Cs₂CuF₄ (space group I4/mmm, #139)
functional: HSE06
remark: doubtful
computed band gap: 3.1 eV

Ta₂Pt₂AlIn (space group P4̄m2, #115)
functional: r²SCAN
elastic constant C33: 267.8 GPa
elastic constant C44: 93.74 GPa
Poisson's ratio (Hill average): 0.306
longitudinal speed of sound in a polycrystal: 4.748 km/s
transverse speed of sound in a polycrystal: 2.510 km/s
elastic Debye temperature: 312.0 K

Sr3Al3Ge2TaO14 (space group P321)
functional: SevenNet-0+D3(BJ) (machine-learned potential)
energy of formation: -2.9 eV per atom

palmierite-type strontium orthovanadate, (0001) biaxial strain, ε = +1.5%
functional: HSE06
mean electron mass: 1.86 electron masses

Sc₃Cu₂Hg (space group P4/mmm, #123)
functional: r2SCAN+SOC
volume: 18 Å³ per atom

zinc-blende HgSe (space group F-43m), +3.6% shear strain between [110] and [001]
functional: r²SCAN
energy relative to the unstrained cell: 2.473 meV/atom
shear stress: 0.757 GPa

CoFe2Ni9 (space group P4/mmm)
functional: r²SCAN
density of states within about 0.4 eV of the Fermi level: 0.785 states/eV per atom
spin polarisation near the Fermi level: -65.18 %
largest spin moment on one atom: 3.125 μB

Mg₄La₄BiP₃O₂ (space group Amm2, #38)
functional: HSE06
computed band gap: 0.0 eV

Rh2NiAl4 (space group R-3m)
functional: HSE06
energy of formation: -1.0 eV per atom

Mn₄NO (space group I4₁md, #109)
functional: GGA-PBEsol
remark: not the ground state
lowest optical phonon at the zone centre (negative if imaginary): -52.51 cm⁻¹

CsCrSO₆ (space group P312, #149), UUD spin structure
functional: HSE06
largest spin moment on one atom: 1.215 μB
energy relative to the parallel start: -3.533 meV per Cr atom

Ta₆WMo₅ (space group Immm, #71)
functional: GGA-PBEsol
remark: without LO-TO splitting
top optical phonon: 240 cm⁻¹

Na₂SnSeTe (space group P2₁/m, #11)
functional: HSE06
computed smallest direct gap: 1.577 eV
median energy of the optical transitions: 3.757 eV

Tl₂AsBi (space group I4̄2d, #122)
functional: LDA
remark: doubtful: it includes the strain energy of another functional's geometry
energy of formation: 0.2 eV per atom

MnAgCuAl (space group F-43m)
functional: GGA-PBEsol
volume: 14 Å³ per atom

InSb (indium antimonide), (110) biaxial strain, ε = +0.8%
functional: SG4
computed band gap: 0.0 eV
lab value: unstrained InSb (zincblende, F-43m): band gap 0.17 eV (300 K)

Ga5N4Sb (space group R3m)
functional: PET-MAD-S 1.6 (machine-learned potential)
volume: 14 Å³ per atom

Zr2TiS3Se3 (space group R3)
functional: PET-MAD-S 1.6+D3(BJ) (machine-learned potential)
remark: without LO-TO splitting
top optical phonon: 323 cm⁻¹

NbVRu3Si2 (space group R3m), +2% biaxial strain in the (0001) plane
functional: GGA-PBEsol
volume: 15 Å³ per atom

rock-salt cadmium oxide, (001) biaxial strain, ε = +0.8%
functional: r²SCAN
density: 8.023 g/cm³
mean distance to the nearest neighbour: 2.344 Å
shortest distance from O to its first shell of neighbours: 2.344 Å
longest distance from O to its first shell of neighbours: 2.381 Å
strain normal to the (001) plane: -0.773 %
lab value: unstrained CdO (cubic, Fm-3m): density 8150 kg/m³ (298 K)

Ba₂PrRuO₆ (space group P4/mmm, #123), under uniaxial strain of +3% in the [100] direction
functional: HLE17
remark: doubtful
density of states within about 0.2 eV of the Fermi level: 0.390 states/eV per atom
spin polarisation near the Fermi level: -86.56 %
largest spin moment on one atom: 2.038 μB
lab value: unstrained Ba2PrRuO6 (P21/c): ordered moment 2.2 μB (powder, for Pr, 7 K, neutron diffraction)

AgCu₂Bi₄ (space group R3̄m, #166)
functional: r2SCAN+SOC
remark: doubtful: it relaxed to a cell whose proportions differ from the given one's by over 8%
volume: 25 Å³ per atom

Al₄NAs₃ (space group Amm2, #38)
functional: GGA-PBEsol
density of states within about 0.2 eV of the Fermi level: 0.136 states/eV per atom

VIr₄Pd₃ (space group I4/mmm, #139)
functional: BLYP
remark: doubtful: it includes the strain energy of another functional's geometry
energy of formation: 0.0 eV per atom